Computed values

SiPH6F [R3m, rhombohedral]
functional: r2SCAN+D3(BJ)
cell volume per atom: 13.8 Å³/atom

NaLaZr2O6 (sodium lanthanum zirconium oxide) [Pmn21, orthorhombic]
functional: MACE-MPA-0 (machine-learned potential)
cell volume per atom: 13.9 Å³/atom

XeF4 [I4/m, tetragonal]
functional: PET-OMAD-S+D3(BJ) (machine-learned potential)
cell volume per atom: 15.9 Å³/atom

Fr2NiF6 (francium nickel fluoride) [Fm-3m, cubic], (001) in-plane biaxial strain of +0.75%
functional: HSE06
cell volume per atom: 21.8 Å³/atom

TlI-type SnS, (010) in-plane biaxial strain of +2%
functional: optB88-vdW
cell volume per atom: 26.5 Å³/atom
observed: unstrained SnS (Pnma): volume = 24.54 Å³/atom (diffraction)

Ru-Sn compound RuSn2 [I4/mcm, tetragonal]
functional: PET-MAD-S 1.6 (machine-learned potential)
cell volume per atom: 19.5 Å³/atom
observed: volume = 19.37 Å³/atom (diffraction)

Sc2PSe [Pmmn, orthorhombic], (001) in-plane biaxial strain of +1.5%
functional: HSE12
cell volume per atom: 19.8 Å³/atom

Pb3HgS2Se2 [R3m, rhombohedral]
functional: PET-MAD-S 1.6 (machine-learned potential)
cell volume per atom: 26.7 Å³/atom

Ge6Se5Te [C2/m]
functional: PET-OMat-S (machine-learned potential)
cell volume per atom: 24.2 Å³/atom

Nb-Ru-Ir-Co compound Nb2Ru3IrCo2 [Pmm2, orthorhombic]
functional: r2SCAN
cell volume per atom: 13.7 Å³/atom

A15 Ta3Sn
functional: PBEsol
cell volume per atom: 18.2 Å³/atom
observed: volume = 18.36 Å³/atom (diffraction)

Ga3Al4P6As [R3m], +2.4% biaxial strain in the (0001) plane
functional: MACE-MPA-0 (machine-learned potential)
cell volume per atom: 21.9 Å³/atom

Cu2MoCl6 [R-3], +1.5% biaxial strain in the (0001) plane
functional: r2SCAN+D3(BJ)
cell volume per atom: 22.0 Å³/atom

TaRu4Al3 [Cmmm]
functional: PBEsol
cell volume per atom: 13.8 Å³/atom

TaZrSe2 (tantalum zirconium selenide) [P63/mmc, hexagonal]
functional: SevenNet-l3i5 (machine-learned potential)
cell volume per atom: 22.6 Å³/atom

ordered Ta0.5Nb0.5N [Pc, monoclinic]
functional: PET-MAD-S 1.6 (machine-learned potential)
cell volume per atom: 10.8 Å³/atom

W2ReS4Se2 [Cm, monoclinic], at a pressure of 2 GPa
functional: rev-vdW-DF2
cell volume per atom: 17.9 Å³/atom

Ga2Te5 (gallium telluride) [I4/m, tetragonal], uniaxially strained by +3% along [100]
functional: HSE06
cell volume per atom: 33.6 Å³/atom

Ni-Co compound Ni7Co [R-3m, rhombohedral]
functional: EAM (force field)
cell volume per atom: 11.1 Å³/atom

Ta6NbWC4N4 [Fmm2, orthorhombic], uniaxially strained by -1% along [010]
functional: r2SCAN
cell volume per atom: 10.9 Å³/atom

SrB2S4 [Cccm]
functional: PBEsol
cell volume per atom: 18.9 Å³/atom
observed: SrB2S4 (R-3): volume = 21.93 Å³/atom (diffraction)

Pb5TaSb3O15 [P3m1, trigonal]
functional: r2SCAN
cell volume per atom: 13.5 Å³/atom

Mn-Os-Co-Pd compound MnOs4Co2Pd [I4/mmm, tetragonal]
functional: HSEsol
remark: doubtful: it relaxed to a cell whose proportions differ from the given one's by over 8%
cell volume per atom: 13.2 Å³/atom

Ta-W-Ti compound Ta3W3Ti2 [Immm, orthorhombic], at a pressure of 8 GPa
functional: PET-OMAD-S (machine-learned potential)
cell volume per atom: 15.8 Å³/atom